DFT results

Within GFN1-xTB (tight binding), PbSi4C3Ge2 [#119] is found to have an elastic constant C33 of 175.8 GPa, an elastic constant C44 of 79.65 GPa, a Poisson's ratio (Hill average) of 0.276, a longitudinal speed of sound in a polycrystal of 6.416 km/s, a transverse speed of sound in a polycrystal of 3.571 km/s and an elastic Debye temperature of 467.1 K.
MgMnZnN3 [Cc] (+2.4% biaxial strain in the (100) plane) was studied in DFT-PBE, where its net magnetic moment equals 0.33 μB per atom.
Within SevenNet-l3i5 (machine-learned potential), MnFeNi6 [P4/mmm] (remark: without LO-TO splitting) is found to have a highest zone-center phonon frequency of 282 cm⁻¹.
Within PBE+D3(BJ), Sb10Te3 [#166] is found to have a lattice constant a of 4.315 Å, a lattice constant c of 73.53 Å, a density of 6.724 g/cm³ and a mean distance to the nearest neighbour of 2.974 Å. Measurements on it find a = 4.289, c = 75.51 Å (293 K, diffraction).
Within DFT-r2SCAN, manganese arsenide (MnAs) [#194] (initial space group P63/mmc) (remark: doubtful) is found to have a formation energy of -0.47 eV per atom. Experimentally, it has a formation enthalpy of -13.7 kcal/mol (298 K).
RuZr3Ni2Si3 [#156] was studied in SevenNet-0 (machine-learned potential), where its elastic constant C44 equals 39.64 GPa, its Poisson's ratio (Hill average) equals 0.417, its longitudinal speed of sound in a polycrystal equals 5.252 km/s, its transverse speed of sound in a polycrystal equals 1.985 km/s and its elastic Debye temperature equals 259.0 K.
Sn2S2SeTe [#156] was studied in PBE+D3(BJ), where its lattice constant a equals 3.800 Å, its lattice constant c equals 12.04 Å, its density equals 5.604 g/cm³, its mean distance to the nearest neighbour equals 2.692 Å, its shortest distance from S to its first shell of neighbours equals 2.622 Å and its longest distance from S to its first shell of neighbours equals 2.624 Å.
Within DFT-HSE06, a free-standing 2D crystal of SnSc2Se4 is found to have a calculated band gap of 0.81 eV.
Within vdW-DF-cx, Cd3ZnTe2Se2 [#38] (uniaxially strained by -1.2% along [001]) is found to have a mean electron effective mass of 0.06 electron masses.
Within DFT (LDA), Zn2TeS [#8] is found to have a calculated smallest direct gap of 1.373 eV.
Within DFT-PBEsol, Ca3Zr2O7 [#139] (cell parameters taken from Sr3Zr2O7) is found to have a calculated band gap of 3.11 eV.
In3Ga3N4As2 [#156] (under biaxial strain of -1% in the (10-10) plane) was studied in PET-OMAD-S (machine-learned potential), where its energy relative to the unstrained cell equals 1.799 meV/atom and its mean in-plane stress, positive in tension equals -1.704 GPa.
Within DFT-PBEsol, NiMn [P4/mmm] (-1.5% uniaxial strain along [001]) (remark: doubtful) is found to have a density of states within about 0.4 eV of the Fermi level of 0.930 states/eV per atom.
Within DFT-r2SCAN, Pd3Cd4 [#12] is found to have a calculated band gap of 0.00 eV.
HfTa2NbC4 [#65] (uniaxially strained by +3% along [100]) was studied in PET-OMat-S (machine-learned potential), where its volume equals 11.7 Å³ per atom.
Within RPBE, K2Zn3P2Br2 [#46] (under +4.5% shear between [001] and [100]) is found to have a mean electron effective mass of 0.29 electron masses.
Within DFT-PBE, Si2As2O [#36] (cell parameters taken from Si2P2O) is found to have a hole mass (harmonic mean over directions) of 0.432 m_e.
Within DFT-PBE, CuAu-ordered InGaP2 [#115] is found to have an elastic constant C33 of 104.6 GPa, an elastic constant C44 of 50.16 GPa, a Poisson's ratio (Hill average) of 0.255, a Vickers hardness (empirical estimate) of 5.912 GPa, a longitudinal speed of sound in a polycrystal of 5.230 km/s and a transverse speed of sound in a polycrystal of 3.001 km/s.
Within rev-vdW-DF2, In2PI [#187] is found to have a density of 4.352 g/cm³, a mean distance to the nearest neighbour of 2.822 Å, a lattice constant a of 4.207 Å, a lattice constant c of 19.29 Å and a mean distance from the I site to its 3 nearest neighbours of 3.142 Å.
Li3AuF4 [#139] was studied in DFT-PBE (remark: without LO-TO splitting), where its highest zone-center phonon frequency equals 533 cm⁻¹.
Within DFT-r2SCAN, tetragonal tin monophosphide (remark: doubtful: it includes the strain energy of another functional's geometry) is found to have a formation energy of -0.01 eV per atom.
MgCoO2 [R-3m] (at 4 GPa) was studied in DFT-PBEsol, where its lattice constant a equals 2.919 Å, its lattice constant c equals 14.61 Å, its density equals 5.325 g/cm³, its mean distance to the nearest neighbour equals 2.068 Å, its shortest distance from Mg to its first shell of neighbours equals 2.057 Å and its longest distance from Mg to its first shell of neighbours equals 2.057 Å.
In4NPAs2 [#111] (external pressure of 2 GPa) was studied in DFT-PBEsol (remark: doubtful), where its density of states within about 0.2 eV of the Fermi level equals 0.067 states/eV per atom.
InC [#194] was studied in DFT-PBEsol, where its density equals 6.638 g/cm³, its mean distance to the nearest neighbour equals 2.214 Å, its lattice constant a equals 3.834 Å, its lattice constant c equals 4.984 Å and its mean distance from the In site to its 5 nearest neighbours equals 2.325 Å.
Within PET-OMAD-S (machine-learned potential), a free-standing 2D crystal of germanium selenide (GeSe) (under an in-plane biaxial strain of +1%) (remark: without LO-TO splitting) is found to have a highest zone-center phonon frequency of 233 cm⁻¹.
HfZr4O10 [#139] (under biaxial strain of -1.5% in the (001) plane) was studied in SevenNet-l3i5+D3(BJ) (machine-learned potential), where its volume equals 10.9 Å³ per atom.
Within DFT-PBE, YLuSi2O7 [#5] ((001)-plane biaxial strain: -2.25%, cell clamped out of plane) is found to have a mean electron effective mass of 0.50 electron masses.
Ga2Al2BP5 [R3m] (-4.5% uniaxial strain along [11-20], other dimensions held) was studied in DFT-PBE (remark: doubtful), where its mean electron effective mass equals 0.41 electron masses.
Within HSE06@PBE, Si2GeN4 [#1] (uniaxially strained by -0.5% along [010]) is found to have a calculated smallest direct gap of 5.343 eV.
BaPbO3 [Pm-3m] (on the lattice of BaMoO3) was studied in PW91 (remark: doubtful), where its density of states within about 0.2 eV of the Fermi level equals 0.034 states/eV per atom.
In3AlGa2N6 [P31m] (-3% uniaxial strain along [0001]) was studied in PBE0@PBE, where its calculated smallest direct gap equals 2.462 eV.
Sb2S2Te [#139] (external pressure of 4 GPa) was studied in PBE+D3(BJ), where its calculated band gap equals 0.00 eV.